Computed values

Crystal, Symmetry, Case, expt., Functional, Remark, Result
η-AuSn4, "Ccce, orthorhombic", +1.6% biaxial strain in the (001) plane, -, PBEsol, -, mean density of states in a window of roughly ±0.2 eV centred on EF 0.463 states/eV per atom; elastic strain energy 3.573 meV per atom; avg. in-plane stress (+ = tension) 1.316 GPa
Zr2CuGe, P4/mmm, on the lattice of Ti2CuGe, -, N12, -, mean density of states in a window of roughly ±0.2 eV centred on EF 0.611 states/eV per atom
Mn2Ge, "P6_3/mmc, hexagonal", +1.5% shear strain between [0001] and [11-20], -, LDA, -, mean density of states in a window of roughly ±0.2 eV centred on EF 1.114 states/eV per atom; spin polarization ratio near the Fermi energy -24.16 %; largest single-site spin moment (m_max) 2.391 μ_B
CaPtCuSi2, "I-4m2, tetragonal", -, -, r2SCAN, -, mean density of states in a window of roughly ±0.2 eV centred on EF 0.420 states/eV per atom
Rh2Pd3, "I4/mmm, tetragonal", -, -, HSE06, "doubtful: the cells may be in different spin or electronic states, so their differences needn't come from the stated change", mean density of states in a window of roughly ±0.2 eV centred on EF 1.118 states/eV per atom
CaAuLi, "Imm2, orthorhombic", -, -, r2SCAN, -, mean density of states in a window of roughly ±0.2 eV centred on EF 0.457 states/eV per atom
Ti2W2CN, "I-4m2, tetragonal", -, -, WC, -, mean density of states in a window of roughly ±0.2 eV centred on EF 0.726 states/eV per atom
Mg2LuAs2, P-3m1, -, -, r2SCAN, -, mean density of states in a window of roughly ±0.2 eV centred on EF 0.301 states/eV per atom; G_VRH 39.96 GPa; Young's modulus E in the Hill approximation 101.3 GPa; single-crystal elastic constant C11 114.8 GPa; single-crystal elastic constant C12 53.69 GPa; single-crystal elastic constant C13 49.10 GPa
ScAlSi, "Cmcm, orthorhombic", -, -, rSCAN, -, mean density of states in a window of roughly ±0.2 eV centred on EF 0.291 states/eV per atom
BaAuAgGe2, "I-4m2, tetragonal", -, -, LAK, -, mean density of states in a window of roughly ±0.2 eV centred on EF 0.371 states/eV per atom
Co2AlSi, "Fm-3m, cubic", +1.6% biaxial strain in the (110) plane, -, r2SCAN, -, mean density of states in a window of roughly ±0.2 eV centred on EF 0.257 states/eV per atom; mean Fermi speed 7.064 10⁵ m/s; spin polarization ratio near the Fermi energy 52.57 %; largest single-site spin moment (m_max) 0.753 μ_B; elastic strain energy 6.965 meV per atom; avg. in-plane stress (+ = tension) 6.251 GPa
NbTa2W3, "P2/m, monoclinic", -, -, r2SCAN, -, mean density of states in a window of roughly ±0.2 eV centred on EF 0.760 states/eV per atom; direction-averaged Drude plasma frequency 7.418 eV; ρ × λ (directional average) 6.743 10⁻¹⁶ Ω m²
BaPdZn2Si, "I4mm, tetragonal", +3% shear strain between [110] and [001], -, rVV10, -, mean density of states in a window of roughly ±0.2 eV centred on EF 0.467 states/eV per atom; elastic strain energy 1.854 meV per atom; shear stress component 0.925 GPa
Ir2PtNi, I-4m2, -0.75% biaxial strain in the (001) plane, -, AM05, -, mean density of states in a window of roughly ±0.2 eV centred on EF 1.131 states/eV per atom; mean Fermi speed 3.496 10⁵ m/s; elastic strain energy 2.549 meV per atom; avg. in-plane stress (+ = tension) -4.028 GPa
NbInSn, "Cmcm, orthorhombic", on the lattice of ZrInSn, -, HSE12s, -, mean density of states in a window of roughly ±0.2 eV centred on EF 0.282 states/eV per atom
ordered Sr1.5Ca0.5Li, "P4/mmm, tetragonal", -, -, BEEF-vdW, -, mean density of states in a window of roughly ±0.2 eV centred on EF 1.086 states/eV per atom
Hf2ZrN, "Cmmm, orthorhombic", -, -, PBEsol, -, mean density of states in a window of roughly ±0.2 eV centred on EF 0.445 states/eV per atom; mean Fermi speed 3.927 10⁵ m/s
Ba2TaSnO6, "P4/mmm, tetragonal", -, -, LDA, -, mean density of states in a window of roughly ±0.2 eV centred on EF 0.103 states/eV per atom
PtNi, "R-3m, rhombohedral", +0.5% biaxial strain in the (11-20) plane, "unstrained Ni0.5Pt0.5 (alloy, Fm-3m): ordered moment 0.28 μB (for Ni, magnetic diffuse neutron scattering)", r²SCAN+rVV10, -, mean density of states in a window of roughly ±0.2 eV centred on EF 0.617 states/eV per atom; mean Fermi speed 5.492 10⁵ m/s; spin polarization ratio near the Fermi energy -42.40 %; largest single-site spin moment (m_max) 0.981 μ_B; elastic strain energy 0.876 meV per atom; avg. in-plane stress (+ = tension) 2.099 GPa
LaHgSi, "P6_3/mmc, hexagonal", -, -, LDA, -, mean density of states in a window of roughly ±0.2 eV centred on EF 0.667 states/eV per atom
V4NiPd, "Cmmm, orthorhombic", +1.5% biaxial strain in the (001) plane, -, HSE06, -, mean density of states in a window of roughly ±0.2 eV centred on EF 0.652 states/eV per atom; elastic strain energy 4.309 meV per atom; avg. in-plane stress (+ = tension) 3.510 GPa
BaPt4Cd, "F-43m, cubic", +1% biaxial strain in the (001) plane, -, r²SCAN-L, -, mean density of states in a window of roughly ±0.2 eV centred on EF 0.737 states/eV per atom; elastic strain energy 1.765 meV per atom; avg. in-plane stress (+ = tension) 1.476 GPa
TiAl5, "C2/m, monoclinic", -, -, r2SCAN, -, mean density of states in a window of roughly ±0.2 eV centred on EF 0.630 states/eV per atom
NbMo, Cmmm, -, -, LDA, -, mean density of states in a window of roughly ±0.2 eV centred on EF 0.581 states/eV per atom; mean Fermi speed 8.111 10⁵ m/s